First-principles data

## orthorhombic Nb2WHfO8 (#65)
PBEsol results
lowest optical-branch frequency at the BZ center (negative for an imaginary mode): 78.56 1/cm

## pseudobrookite-type aluminum titanate, +2.4% biaxial strain in the (001) plane
r2SCAN results
remark: doubtful
strain energy E_s: 13.82 meV atom⁻¹

## LuSeCl (Pmmn)
rev-vdW-DF2 results
compression modulus: 28 GPa

## rhombohedral SrPtBr6 (#148), on the lattice of SrNiBr6
HSE06 results
stiffness matrix element C33: 48.24 GPa
stiffness matrix element C44: 13.52 GPa
Poisson's ratio (Hill): 0.334
longitudinal wave speed c_L in a polycrystal: 2.852 km/s
v_t (polycrystal): 1.423 km/s
Debye temperature from elastic constants: 153.2 K

## orthorhombic mercury sulfide (#62)
rev-vdW-DF2 results
volume: 25 Å³/atom
experiment: HgS (F-43m): volume 25.05 Å³/atom (diffraction)

## Co2Ti3Al3 (P4/mmm)
r2SCAN results
remark: without LO-TO splitting
highest optical phonon frequency at Γ: 353 1/cm

## tetragonal CaCo2Sn2 (#139)
r2SCAN results
volume: 20 Å³/atom

## TiMoCN (P4/mmm)
WC results
calculated energy gap: 0.0 eV

## NaCa4Ta3O12 (Im-3m)
MACE-MPA-0 (machine-learned potential) results
E_form: -2.9 eV per atom

## tetragonal lithium potassium tungstate (#82)
HSE06 results
volume: 19 Å³/atom

## Al3B4N6As (R3m)
PET-MAD-S 1.6 (machine-learned potential) results
G_Hill: 93.82 GPa
isotropic Young's modulus in the Voigt–Reuss–Hill (VRH) scheme: 247.2 GPa
stiffness matrix element C11: 346.7 GPa
stiffness matrix element C12: 200.4 GPa
stiffness matrix element C13: 90.71 GPa
stiffness matrix element C33: 584.6 GPa

## cubic titanium carbide, -1% uniaxial strain along [110]
LAK results
D(E) averaged from about 0.2 eV below to about 0.2 eV above E_F: 0.118 states/eV per atom